crystal; space group; case; method; remark; result; observed
NbWS₃Se; C2/m, no. 12; +0.75% biaxial strain in the (100) plane; GFN1-xTB (tight binding); doubtful: the cells may differ in a second way, such as a distortion that only some of them made, so their differences needn't come from the stated change; "density of states within about 0.4 eV of the Fermi level 0.554 states/eV per atom; energy relative to the unstrained cell 0.577 meV/atom"; -
Ni (nickel); -; -; WC; -; "density of states within about 0.2 eV of the Fermi level 1.613 states/eV per atom; mean Fermi velocity 2.927 10⁵ m/s; spin polarisation near the Fermi level -78.94 %; largest spin moment on one atom 0.669 μB"; ordered moment 0.62 μB (for Ni, neutron scattering)
WMoS₂Se₂; P6̄m2, no. 187; -; LDA; -; formation energy -0.9 eV per atom; -
PtTe₂ (platinum ditelluride); -; ultrathin sheet; AM05; -; electron affinity 3.9 eV; -
FeCoNi; I4mm, no. 107; at 12 GPa; PBEsol; -; "density of states at the Fermi level 1.192 states/eV per atom; mean Fermi velocity 2.584 10⁵ m/s; spin polarisation near the Fermi level -68.10 %; largest spin moment on one atom 2.476 μB"; -
SiGe; P6₃/mmc, no. 194; -; PBE; doubtful: it includes the strain energy of another functional's geometry; energy relative to the Cm structure 344.5 meV/atom; -
Ga₃PAs₂; P3m1, no. 156; -; PBE; -; volume 23 Å³ per atom; -
AlGaMgS₄; -; ultrathin sheet; HSE06; doubtful; work function 7.7 eV; -
CuPt-ordered InGaP₂; -; -2% biaxial strain in the (0001) plane; GFN1-xTB (tight binding); -; "energy relative to the unstrained cell 8.454 meV/atom; mean in-plane stress, positive in tension -2.903 GPa"; -
NbMo₂ReS₈; Imm2, no. 44; -; PET-MAD-S 1.6+D3(BJ) (machine-learned potential); -; "shear modulus (Hill average) 40.55 GPa; Young's modulus (Hill average) 98.58 GPa"; -
CuZn; R3̄m, no. 166; +2.25% biaxial strain in the (0001) plane; PBEsol; doubtful; energy relative to the unstrained cell 9.424 meV/atom; -
MnFe₂Ni₉; Cmmm, no. 65; -0.8% biaxial strain in the (001) plane; BLYP; -; magnetic moment 1.2 μB per atom; -